DFT results

K3Ag2Au7Se6 [C2/m] by HSE → net spin moment 0.00 μ_B/atom
EuYTiO5 [P21/m] by r²SCAN → atomic volume 13.7 Å³/atom
FeCrO4 [Cmcm] by r²SCAN → theoretical density 4.05 g/cc, E_coh 5.02 eV/atom, electronic DOS g(E_F) 0.26 per eV per atom
K6AuO2I [Fm-3m] by HSE → calculated band gap 2.20 eV
Fe8P [R-3], transition: Curie by PBE force theorem, Monte Carlo → force-theorem Curie point 1164 K
Na5InO4 [Pmmn] by r²SCAN → ε_∞ (r2SCAN) 2.92
Ba2BC2 [I4/mmm] by GGA-PBE → formation energy 0.18 eV/atom
K3Mo2Br9 [P63/m] by r²SCAN+rVV10 → theoretical density 4.06 g/cc, energy relative to the most stable decomposition products -21 meV/atom, E_coh 3.32 eV/atom
LaMnCuSi2 [I-4m2] by r²SCAN → theoretical density 5.83 g/cc, energy relative to the most stable decomposition products 22 meV/atom, E_coh 4.68 eV/atom, electronic DOS g(E_F) 0.42 per eV per atom
Mn4O7 [P-1] by r²SCAN+U → theoretical density 4.95 g/cc, energy relative to the most stable decomposition products 21 meV/atom
Cd(OH)2 [Pmn21] by r²SCAN+D4 → calculated minimum direct energy gap 2.38 eV
Cu2CdO4 [Fd-3m] by r²SCAN → net spin moment 0.57 μ_B/atom
Cs2Co2O5 [P-3c1] by r²SCAN → maximum local moment m_max 2.64 μB, J_s 0.00 T, energy of the lowest non-ferromagnetic order relative to the ferromagnetic state -526.9 meV per magnetic atom
Cs2TlMnF6 [Fm-3m] by GGA-PBE → theoretical density 5.16 g/cc, energy relative to the most stable decomposition products 20 meV/atom, E_coh 3.92 eV/atom, electronic DOS g(E_F) 0.11 per eV per atom
Ba3Fe8Ge3As5 [Amm2] by r²SCAN → maximum local moment m_max 2.88 μB, J_s 0.00 T, unsigned degree of spin polarisation at E_F 0.0 %, energy of the lowest non-ferromagnetic order relative to the ferromagnetic state -152 meV per magnetic atom
CdI2-type ZrSe2 by r²SCAN+D4 → net spin moment 0.00 μ_B/atom
Ca2Mo3O8 [R3m] by r²SCAN → atomic volume 12.4 Å³/atom
CoHF3·H2O [P1] by r²SCAN → calculated minimum direct energy gap 1.92 eV
ScRh6GeP3 [P-6] by r²SCAN → shear modulus 37.4 GPa, Young's modulus of elasticity 105 GPa
double perovskite NaBa2ReO6 by HSE → calculated band gap 3.31 eV
Li8CoO6 [P63cm] by r²SCAN → atomic volume 9.3 Å³/atom
Cu2S [P-3m1] by r²SCAN+rVV10 → net spin moment 0.00 μ_B/atom
MgMn2GeN [P4/mmm] by r²SCAN → formation energy -0.42 eV/atom
MnSn(BO3)2 [R-3] by r²SCAN → atomic volume 10.1 Å³/atom; vs measured: volume 10.15 Å³/atom (diffraction)